Q: What does r²SCAN+rVV10 give for a nanosheet of Hf2N2ClBr (space group R3m, #160) (1 ML) (remark: doubtful)?
A: The CBM depth below vacuum is 4.16 eV.

Task: estimate the PBE0@PBE result for a nanosheet of indium monoselenide (space group R3m, #160) (1 ML).
Answer: CBM depth below vacuum 3.76 eV
Experiment gives InSe (layered, R3m) an electron affinity of 4.45 eV (few layers).

Q: What does revPBE+D3 give for the (11-20) surface plane of IGZO (space group R3m, #160) (d_slab = 5.0 Å)?
A: The CBM depth below vacuum is 4.30 eV.

Task: estimate the PBE+D3(BJ) result for the (110) surface plane of magnesia (d_slab = 10.5 Å).
Answer: CBM depth below vacuum 2.60 eV
Measurements on MgO (Fm-3m) find an electron affinity of 0.85 eV.

Task: estimate the DFT (PBEsol) result for the (100) surface plane of lanthanum copper oxyselenide (space group P4/nmm, #129) (d_slab = 6.0 Å).
Answer: CBM depth below vacuum 2.35 eV

Q: What does DFT (r2SCAN) give for a (110) thin film of lithium zinc phosphide (≈14 Å thick, Li → Cu substitution at the outermost Li sites)?
A: The CBM depth below vacuum is 4.06 eV.

Q: What does DFT (PBEsol) give for a (110) thin film of zinc germanium arsenide (≈8 Å thick, As → P substitution at the outermost As sites)?
A: The CBM depth below vacuum is 4.65 eV.

Q: What does HSE06@PBE give for the (110) surface plane of antifluorite sodium telluride (d_slab = 12.9 Å)?
A: The CBM depth below vacuum is 2.48 eV.

Task: estimate the PBE+D3 result for the (100) surface of HInO2 (space group Pmn21) (16.7 Å film).
Answer: CBM depth below vacuum 4.90 eV

Task: estimate the vdW-DF-cx result for the (110) surface plane of vacancy-ordered double perovskite cesium hexachlorostannate(IV) (d_slab = 7.3 Å).
Answer: CBM depth below vacuum 4.22 eV

Q: What does DFT (LDA) give for a nanosheet of MoSSe (space group Cm, #8) (4L) (remark: doubtful)?
A: The CBM depth below vacuum is 4.48 eV.

Q: What does DFT (r2SCAN) give for the (110) surface plane of cadmium telluride (d_slab = 11.7 Å)?
A: The CBM depth below vacuum is 3.87 eV.
When CdTe (cubic, F-43m) is measured, the electron affinity is 4.28 eV.

Q: What does DFT (LDA) give for the (001) surface of C (space group Ia-3) (6.7 Å film, hydrogen-capped)?
A: The CBM depth below vacuum is 1.19 eV.

Q: What does PBE+D3(BJ) give for a nanosheet of massicot (lead monoxide) (4L)?
A: The CBM depth below vacuum is 2.55 eV.

Q: What does DFT (LDA) give for a nanosheet of r-boron nitride (space group R3m, #160) (1 ML)?
A: The CBM depth below vacuum is 1.53 eV.
As measured, BN (cubic, F-43m) has an electron affinity of -0.3 eV.

Task: estimate the HSE06@PBE result for the (11-20) surface plane of ordered Mg0.5Zn0.5Te (space group R3m, #160) (d_slab = 8.8 Å).
Answer: CBM depth below vacuum 3.12 eV

Task: estimate the HSEsol result for the (001) surface of clinopyroxene MgGeO3 (space group C2/c) (7.7 Å film) (remark: doubtful: the cells may differ in a second way, such as a distortion that only some of them made, so their differences needn't come from the stated change).
Answer: CBM depth below vacuum 4.33 eV

Q: What does DFT (r2SCAN) give for a sheet of BiSbSeTe2 (space group P2/m) (1 layer)?
A: The CBM depth below vacuum is 4.35 eV.

Task: estimate the vdW-DF-cx result for the (001) surface plane of ordered Sn0.5Si0.5O2 (space group P-42_1m, #113) (d_slab = 11.9 Å).
Answer: CBM depth below vacuum 5.24 eV

Q: What does r²SCAN+rVV10 give for the (010) surface plane of GeSi2C2Sn (space group Cm, #8) (d_slab = 6.9 Å)?
A: The CBM depth below vacuum is 4.58 eV.

Task: estimate the PBE+D3(BJ) result for a neutral Se vacancy in a sheet of Ga2TeSe (36-atom cell) (remark: doubtful).
Answer: CBM depth below vacuum 4.34 eV

Q: What does DFT (PBE) give for the (11-20) surface plane of Ge2Sn (space group P-3m1, #164) (6.4 Å layer with hydrogen surface passivation)?
A: The CBM depth below vacuum is 3.80 eV.

Q: What does DFT (PBEsol) give for the (010) surface plane of BaAg2SnS4 (space group I222, #23) (d_slab = 10.7 Å)?
A: The CBM depth below vacuum is 4.16 eV.

Q: What does DFT (LDA) give for a nanosheet of ordered Sb2S1.5Te1.5 (space group Cm, #8) (1 ML)?
A: The CBM depth below vacuum is 4.74 eV.